DFT results

When Fr2MoOI5 (I4mm, tetragonal) is calculated with DFT-HSE06 (remark: not the ground state), the theoretical band gap is 1.67 eV.

We ran TASK on ordered Sn0.125Si0.875 (P-4m2, tetragonal) (+0.5% biaxial strain in the (001) plane) and found that its theoretical smallest direct gap is 0.749 eV.

When In3GaP3As (Pm, monoclinic) is calculated with N12-SX, the theoretical band gap is 1.44 eV.

We ran DFT-PBEsol on BeCdZn2Te4 (Cm) and found that its formation energy is -0.35 eV/atom.

When Li3TaS4 (P-43m) is calculated with PET-MAD-S 1.6 (machine-learned potential), the longitudinal speed of sound in a polycrystal is 2.522 km/s, the transverse speed of sound in a polycrystal is 1.083 km/s and the elastic Debye temperature is 120.1 K.

We ran DFT-PBEsol on ScAuCo4 (F-43m, cubic) and found that its magnetic moment is 0.93 μB/atom.

We ran DFT-r2SCAN on GeSi5 (P3m1, trigonal) (-0.75% biaxial strain in the (0001) plane) and found that its theoretical smallest direct gap is 1.879 eV.

When CsNbI6 (R-3m, rhombohedral) is calculated with DFT-PBEsol, the formation energy is -0.90 eV/atom.

When MnCdCl2 (C2/m, monoclinic) is calculated with WC, the largest spin moment on one atom is 4.191 μB.

As measured, KNbO3 (orthorhombic perovskite, Amm2) has a highest zone-centre phonon of 600 cm⁻¹ (ceramic, 300 K, Raman). We ran DFT-HSE06 on KNbO3 (P4mm) (remark: without LO-TO splitting) and found that its highest zone-center phonon is 663 cm-1.

We ran DFT-HSE06 on TaRhAgCu (F-43m, cubic) (remark: doubtful: the cell is unstable against strain in DFT) and found that its elastic constant C11 is 167.3 GPa, its elastic constant C12 is 203.4 GPa and its elastic constant C44 is 52.82 GPa.

We ran DFT-PBEsol on chalcopyrite CuAlTe2 (at 1.5 GPa) and found that its volume is 26.2 Å³/atom.

When Ca3Sc2O6 (I4/mmm, tetragonal) is calculated with DFT-r2SCAN, the hole mass (harmonic mean over directions) is 1.245 m_e.

When ordered Cd0.75Hg0.25Te (R3m, rhombohedral) is calculated with SG4, the volume is 34.3 Å³/atom.

We ran DFT-HSE06 on Co5Ge (Amm2, orthorhombic) and found that its largest spin moment on one atom is 2.026 μB.

We ran DFT-PBEsol on SrNi2Si2N (I4/mmm, tetragonal) and found that its density of states within about 0.2 eV of the Fermi level is 0.331 states/eV per atom, its shear modulus (Hill average) is 57.59 GPa, its Young's modulus (Hill average) is 151.4 GPa, its elastic constant C11 is 169.4 GPa, its elastic constant C12 is 93.05 GPa and its elastic constant C13 is 114.1 GPa.